Calculated properties

[DFT-r2SCAN] TiNi5Cu2 in I4/mmm, #139, -1.6% biaxial strain in the (001) plane: a-axis lattice constant = 3.539 Å, lattice parameter c = 14.11 Å, density = 8.805 g cm⁻³, mean nearest-neighbour distance = 2.488 Å, shortest Ti–neighbor distance in the first coordination shell = 2.502 Å, distance from titanium to the furthest atom in its first coordination sphere = 2.506 Å
[HISS] CoAg in P21/m, #11 (remark: doubtful: it relaxed to a cell whose proportions differ from the given one's by over 8%): computed VBM–CBM gap = 0.00 eV
[EV93] trirutile NiTa2O6: maximum atom-resolved spin moment = 1.614 μ_B; vs lab value: ordered moment = 1.6 μB (for Ni, 1.5 K, neutron powder diffraction)
[CAM-B3LYP] Cd5Zn3Se6Te2 in R3m, #160: computed min. direct gap = 2.950 eV
[DFT-HSE06] Nb2Si2CGe3 in Cmm2, #35, on the lattice of Pb2Si2CGe3: average DOS within approximately ±0.2 eV of the Fermi level = 0.481 states/eV per atom
[DFT-r2SCAN] LiUO3 in R-3c, #167 (remark: doubtful): lowest optical phonon frequency at Γ (imaginary shown as negative) = -55.20 cm^-1
[DFT-r2SCAN] PbSn2S3 in P-3m1, #164 (remark: without LO-TO splitting): highest Γ-point phonon frequency = 235 cm^-1
[DFT-r2SCAN] antiperovskite Co4N, +1.5% biaxial strain in the (001) plane: V/N = 10.4 Å³ per atom